Calculated properties

HgO in P3221, +1.5% uniaxial strain along [1-100] by PBE+D3(BJ) => volume 17.0 Å³ per atom; vs lab value: unstrained HgO (Imm2): volume = 16.13 Å³/atom (diffraction)
KFe2As2 in I4/mmm by DFT (PBE) => volume 19.8 Å³ per atom
La2Zn17 in R-3m, +1.5% uniaxial strain along [1-100] by DFT (PBE) => volume 17.0 Å³ per atom; vs lab value: unstrained La2Zn17 (R-3m): volume = 16.89 Å³/atom (diffraction)
ordered Sn0.375Si0.125Ge0.5 in P3m1, +1% uniaxial deformation along [0001] by GFN1-xTB (tight binding) => volume 27.1 Å³ per atom
GaAlP2 in P3m1 by GFN1-xTB (tight binding) => volume 21.9 Å³ per atom
ZrTi2NbSi8 in Pmm2 by r2SCAN meta-GGA => volume 15.0 Å³ per atom
wurtzite InAs in P63mc, -1.5% biaxial strain in the (0001) plane by PET-OMAD-S (machine-learned potential) => volume 27.7 Å³ per atom; vs lab value: unstrained InAs (F-43m): volume = 27.79 Å³/atom (diffraction)
ZrZn2In in P4/mmm by MACE-MPA-0 (machine-learned potential) => volume 18.4 Å³ per atom